Simulation summary

crystal  space group  system  method  remark  result  lab value
CdFeO2  P4/mmm  P = 4.5 GPa  DFT (PBEsol)  -  cell volume per atom 11.1 Å³/atom  -
TaMo3S6Se2  Pm  (001) in-plane biaxial strain of -2%  PBE+D3(BJ)  -  longest Ta bond length in the first coordination shell 2.555 Å; lattice strain Δd/d_0 of the (001) planes 0.716 %  -
Mn7OsRu8Sn8  I4/mmm  -  DFT (PBE)  -  maximum spin magnetic moment on a single atom 3.460 Bohr magnetons  -
CoCuAl2  Cmme  (001) in-plane biaxial strain of +3%  PET-OMAD-S (machine-learned potential)  -  elastic strain energy 22.39 meV/atom; avg. in-plane stress (+ = tension) 9.330 GPa  -
KAgBr2  P-3m1  P = 2 GPa  r2SCAN meta-GGA  -  relative change in volume ΔV/V_0 -6.055 %  -
In  I4/mmm  -  WC  -  cell volume per atom 25.7 Å³/atom  volume 25.49 Å³/atom (diffraction)
LaI2  -  atomically thin sheet  r2SCAN meta-GGA  -  work function φ 3.88 eV  -
BaPbZr2O6  P4/mmm  -  r2SCAN meta-GGA  doubtful: it includes the strain energy of another functional's geometry  E_f -3.17 eV atom⁻¹  -
Hf5CN4  I4/m  -  MACE-MPA-0 (machine-learned potential)  -  cell volume per atom 11.8 Å³/atom  -
Ho2O2S  P-3m1  -  DFT (PBEsol)  -  lattice constant a 3.745 Å; lattice constant c 6.523 Å; ρ 8.254 g/cc; mean NN distance 2.358 Å  a = 3.782, c = 6.58 Å (La2O3 type), density 8.02 g/cm³ (X-ray)
HfSTe  -  atomically thin sheet, ε_biax = -0.5% in plane  DFT (PBEsol)  -  N(E) within ~0.2 eV of E_F 0.248 states/eV per atom; elastic strain energy 0.691 meV/atom; average in-plane stress σ_2D (+ tensile, − compressive) -0.381 N/m  -
AgBP2S6  -  sheet, +0.75% biaxial strain in its plane  DFT (PBE)  -  mean NN distance 2.050 Å; thickness d from the bottommost to the topmost atom 3.562 Å; d_min(P–first shell) 1.979 Å; longest P bond length in the first coordination shell 2.198 Å  -
SnGeSi  Imm2  +3% strain applied along the [100] axis  LAK  -  cell volume per atom 27.3 Å³/atom  -
TaVS5  Pm  at 10 GPa  DFT-LDA  -  cell volume per atom 15.5 Å³/atom  -
ScAu2  I4/mmm  -  DFT (PBE)  -  ρ 13.01 g/cc; mean NN distance 2.884 Å; lattice constant a 3.564 Å; lattice constant c 8.819 Å; average of the 10 shortest interatomic distances from the Au site 2.925 Å  a = 3.508, c = 8.725 Å (MoSi2 type)
CuBiH4  Cmmm  at 2 GPa  optB88-vdW  -  cell volume per atom 11.1 Å³/atom  -